Calculated properties

Q: What does r2SCAN+rVV10 give for monoclinic TcTl₂Br₂F₄ (space group C2/m)?
A: The heat of formation is -1.79 eV per atom.

Task: estimate the DFT (r2SCAN) result for cubic CdNaFr₂F₆ (space group Fm3̄m).
Answer: heat of formation -2.52 eV per atom

Task: estimate the r2SCAN+rVV10 result for orthorhombic Sr₂SiSe₄ (space group Pnma).
Answer: heat of formation -1.58 eV per atom

Task: estimate the DFT (r2SCAN) result for orthorhombic RhZnTlF₆ (space group Imma).
Answer: heat of formation -2.12 eV per atom

Q: What does r2SCAN+rVV10 give for monoclinic BiCoLa₃ (space group Pm)?
A: The heat of formation is -0.54 eV per atom.

Q: What does r2SCAN+rVV10 give for rhombohedral Al₂HgCaBr₈ (space group R3̄)?
A: The heat of formation is -1.37 eV per atom.

Task: estimate the DFT (r2SCAN) result for triclinic In₂Co (space group P1̄).
Answer: heat of formation 0.04 eV per atom

Task: estimate the DFT (r2SCAN) result for orthorhombic IrMoP (space group Pnma).
Answer: heat of formation -0.55 eV per atom

Task: estimate the r2SCAN+rVV10 result for cubic antiperovskite PbSr₃O.
Answer: heat of formation -1.70 eV per atom

Task: estimate the DFT (r2SCAN) result for tetragonal PbSr₃F₈ (space group I4/mmm).
Answer: heat of formation -3.82 eV per atom

Task: estimate the r2SCAN+U result for tetragonal CoSr₂O₄ (space group I4/mmm).
Answer: heat of formation -2.27 eV per atom

Q: What does DFT (r2SCAN) give for orthorhombic InTa₅ (space group Cmmm)?
A: The heat of formation is 0.02 eV per atom.

In the lab, Ni2FeGe (alloy, Pm-3m) shows a formation enthalpy of -103.2 kJ/mol (high-temperature direct reaction calorimetry).
Task: estimate the DFT (r2SCAN) result for Ni2FeGe (space group F-43m).
Answer: heat of formation -0.09 eV per atom

Q: What does DFT (r2SCAN) give for cubic PtPd₂Mg (space group Fm3̄m)?
A: The heat of formation is -0.42 eV per atom.

Q: What does DFT (r2SCAN) give for trigonal Pu₂MgBa₃O₉ (space group P3̄m1)?
A: The heat of formation is -3.13 eV per atom.

Q: What does DFT (r2SCAN) give for monoclinic V₂MnNa₃Se₆ (space group C2/m)?
A: The heat of formation is -1.11 eV per atom.

Q: What does r2SCAN+rVV10 give for rhombohedral PaTl₃Sb₃S₈ (space group R3̄m)?
A: The heat of formation is -0.67 eV per atom.

Task: estimate the DFT (r2SCAN) result for hexagonal Ir₃HfB₄ (space group P6₃/m).
Answer: heat of formation -0.56 eV per atom

Task: estimate the DFT (r2SCAN) result for KCd4V3O12 (space group Cc).
Answer: heat of formation -2.11 eV per atom

Q: What does DFT (r2SCAN) give for rhombohedral Zn₁₅Mg₂Sc₂ (space group R3̄m)?
A: The heat of formation is -0.20 eV per atom.

Q: What does DFT (r2SCAN) give for orthorhombic RuPuB₄ (space group Pbam)?
A: The heat of formation is -0.61 eV per atom.

Q: What does DFT (r2SCAN) give for orthorhombic FeMnGe (space group Pnma)?
A: The heat of formation is -0.08 eV per atom.

Q: What does DFT (r2SCAN) give for monoclinic SnMgSi₂O₆ (space group C2/c)?
A: The heat of formation is -2.63 eV per atom.

Task: estimate the DFT (r2SCAN) result for hexagonal Ir₁₉Ca₅P₁₂ (space group P6̄2m).
Answer: heat of formation -0.80 eV per atom